- Sb2Ga3As5 [Imm2]: r2SCANh calculated minimum vertical band gap 1.803 eV
- TeO2 [Ima2]: PBEsol+D3(BJ) calculated minimum vertical band gap 2.932 eV [measured: TeO2 (alpha-TeO2 (paratellurite), P41212): smallest direct gap 3.79 eV (powder, diffuse reflectance spectroscopy)]